Computed values

crystal  space group  case  functional  remark  average volume per atom [A^3/atom]  experiment
Bi2Zn3Sr3Na3As  Imm2  -  r2SCAN+D4  -  27.7  -
Cr3VSe5S  P1  -  r2SCAN meta-GGA  -  19.9  -
Al2PdRu2  Fmm2  -  r2SCAN meta-GGA  -  13.7  -
NbSe  P-6m2  -  r2SCAN meta-GGA  -  17.8  -
SiN  Pnnm  -  DFT (PBEsol)  -  12.5  -
AlMn  Pm-3m  +2% biaxial strain in the (111) plane  HSE06 hybrid DFT  -  15.5  -
Cd3ZnSb4P4  P1  -  r2SCAN meta-GGA  -  25.8  -
Au3Na2KP2  R-3m  -  PET-MAD-S 1.6 (machine-learned potential)  -  23.5  -
Zn3NiIr2Ti3  P-62m  -  optPBE-vdW  -  14.9  -
hexagonal diamond Si  P63/mmc  -1% biaxial strain in the (11-20) plane  spline MEAM (force field)  -  19.7  unstrained Si (Fd-3m): volume 20.02 Å³/atom (298 K, diffraction)
beta-cristobalite AlPO4  -  -  r2SCAN+D3(BJ)-ATM  -  17.5  AlPO4 (P3121): volume 12.86 Å³/atom (diffraction)
AlCuNi  Cmcm  -  vdW-DF3-opt1  -  11.7  -
GeO2  I-4  -  MACE-MPA-0 (machine-learned potential)  -  17.9  GeO2 (P42/mnm): volume 9.22 Å³/atom (diffraction)
Be2C3  Pnnm  -  DFT (PBEsol)  -  8.1  -
Na2PbBr4  Cmmm  -  DFT-LDA  -  28.4  -
ordered Sc0.5Al0.5N  P4/nmm  -  DFT (PBEsol)  -  9.9  -
CuCaAs  P63/mmc  -  PET-OMat-S (machine-learned potential)  -  20.2  -
Al3Ga2P4As  Imm2  -2.4% biaxial strain in the (010) plane  DFT (PBEsol)  -  20.1  -
Ba3Al2MoO9  P-3m1  at 4 GPa  B3LYP+SOC  -  12.3  -
In2Ir  I4/mcm  -  DFT (PBEsol)  -  19.6  -
Mn2Fr2BrCl5  Amm2  -  HSE06 hybrid DFT  not the ground state  31.9  -
ThNCl  P4/nmm  -  r2SCAN meta-GGA  -  19.5  -
Zn3SSe2  I-4m2  +1.6% biaxial strain in the (001) plane  PBEsol+D3  -  20.8  -
delta-TiN  -  -  DFT (PBEsol)  -  9.3  volume 9.51 Å³/atom (diffraction)
Ru6WNbSi4  I4/mmm  at 4 GPa  r2SCAN meta-GGA  -  13.1  -
Ga2CuAg  Pmm2  -  BEEF-vdW  -  16.6  -
Zn2Cd2MgS5  Imm2  -  HSEsol  -  21.9  -
AlGa2NP2  I-4m2  -3.6% biaxial strain in the (001) plane  DFT (PBEsol)  -  16.3  -
Cu2BeCl4  I-42m  at 8 GPa  HSE03  -  17.4  -
HfN  P63/mmc  -  DFT (PBEsol)  doubtful: two programs disagree under PBEsol  11.3  HfN (Fm-3m): volume 11.53 Å³/atom (diffraction)
FeNbSb half-Heusler  -  -  PBEsol+U  -  16.7  -
Al4BAs4Sb  R3m  -  r2SCAN meta-GGA  -  22.4  -